crystal, space group, case, functional, remark, result, lab value
cubic lithium thioantimonate (Li₃SbS₄), P4̄3m, -, HSE06 hybrid DFT, -, theoretical band-gap energy 2.36 eV, -
triclinic As1 In3 Se4 Zn1, P1, -, HSE06 hybrid DFT, -, formation energy per atom -0.65 eV per atom, -
rhombohedral Cs2 Ge1 H6 O6, R3̄, -, optPBE-vdW, without LO-TO splitting, highest phonon wavenumber at q = 0 (without LO–TO splitting) 3573 cm⁻¹, -
monoclinic Hg3 Se4 Te2 Zn3, Cm, at a pressure of 1 GPa, r2SCAN meta-GGA, -, a-axis lattice constant 15.74 Å; lattice parameter b 4.262 Å; cell length c 10.20 Å; crystal density 6.902 g/cm3; mean nearest-neighbour distance 2.535 Å; minimum first-shell distance around Zn 2.436 Å, -
tetragonal As1 La1 Pd1, I4₁md, -, r2SCAN meta-GGA, without LO-TO splitting, highest phonon wavenumber at q = 0 (without LO–TO splitting) 228 cm⁻¹, -
orthorhombic H1 Li1 Pr2 S3, Immm, -, PBEsol+SOC, -, net spin moment 0.56 μB per atom, -
tetragonal Ir1 Sr1 Ta1, P4/nmm, -, HSE12s, -, lowest optical-branch frequency at the BZ center (negative for an imaginary mode) 79.42 cm⁻¹, -
monoclinic mercury(II) molybdate (HgMoO₄), C2/c, -, r2SCAN meta-GGA, -, static dielectric constant ε0 11.6, -
roquesite (copper indium sulfide), -, +2% biaxial strain parallel to (001), r2SCAN+D3(BJ), -, theoretical band-gap energy 0.35 eV, "unstrained CuInS2 (chalcopyrite, I-42d): band gap 1.55 eV (single crystal, 4.2 K, photoluminescence)"
monoclinic ordered Pb₂PI₀.₅Br₀.₅, P2/m, keeping the Ba₄P₂IBr lattice, PET-MAD-S 1.6 (machine-learned potential), without LO-TO splitting, highest phonon wavenumber at q = 0 (without LO–TO splitting) 162 cm⁻¹, -
hexagonal Ag3 Ru1, P6̄m2, -, HISS, doubtful, net spin moment 0.44 μB per atom, -
rhombohedral Ba2 Bi1 O6 Sb1, R3̄, "+2% equibiaxial strain in (0001), other strain components zero", r2SCAN meta-GGA, -, lowest optical-branch frequency at the BZ center (negative for an imaginary mode) 51.00 cm⁻¹; average ε∞ 4.973; zero-frequency electronic refractive index (directional average) 2.230; birefringence Δn (ne − no) -0.051, -
orthorhombic Ag2 Br1 F3 Pd1, Amm2, -, DFT (PBEsol), -, average volume per atom 17.3 Å^3/atom, -
tetragonal Ca1 Rh1 Sn5, P4/mmm, -, OFR2, -, average volume per atom 23.7 Å^3/atom, -
Cd2MgSe3, Imm2, -, DD-r2SCANH, -, theoretical band-gap energy 2.68 eV, -
hexagonal B1 K3 O3, P6₃/m, -, r2SCAN meta-GGA, -, lowest optical-branch frequency at the BZ center (negative for an imaginary mode) 59.52 cm⁻¹; average ε∞ 1.986; zero-frequency electronic refractive index (directional average) 1.409, -
tetragonal AGSe (AgGaSe₂), P4̄m2, -, r2SCAN meta-GGA, -, average volume per atom 24.8 Å^3/atom, AgGaSe2 (I-42d): volume 24.26 Å³/atom (diffraction)
rhombohedral ordered Cd₀.₆Hg₀.₄Se, R3m, -0.5% biaxial strain parallel to (101̄0), r2SCAN+D4, -, theoretical band-gap energy 0.18 eV, -
Rb4ClBr3, Pm-3m, -2.4% uniaxial strain along [110], HSE06 hybrid DFT, -, theoretical band-gap energy 5.51 eV, -
Co3IrGeSi3, R3, -, DFT (PBEsol), without LO-TO splitting, highest phonon wavenumber at q = 0 (without LO–TO splitting) 406 cm⁻¹, -
orthorhombic B4 Zr3, Immm, -, PET-OMAD-S (machine-learned potential), -, modulus of rigidity (Hill average) 146.4 GPa; E_Hill 346.7 GPa; νH 0.184; longitudinal wave speed cL in a polycrystal 7.703 km/s; isotropic aggregate VS 4.793 km/s; elastic Debye temperature θD 690.9 K, -
rhombohedral Hg2 S4 Se3 Zn5, R3m, -, DFT (PBEsol), -, modulus of rigidity (Hill average) 24.54 GPa; E_Hill 65.41 GPa; elastic constant C11 95.19 GPa; elastic constant C12 48.68 GPa; elastic constant C13 44.12 GPa; elastic constant C33 126.7 GPa, -
monoclinic Ag3 Au1 C4 N4 S4, Pm, -, PET-OMAD-S+D3(BJ) (machine-learned potential), doubtful: it relaxed to a cell whose proportions differ from the given one's by over 8%, average volume per atom 17.5 Å^3/atom, -
monoclinic ordered In₀.₂₅Ga₀.₂₅Al₀.₅As₀.₅Sb₀.₅, P2, -, HSE06 hybrid DFT, -, highest Γ-point phonon frequency of the simulation cell 342.3 cm⁻¹, -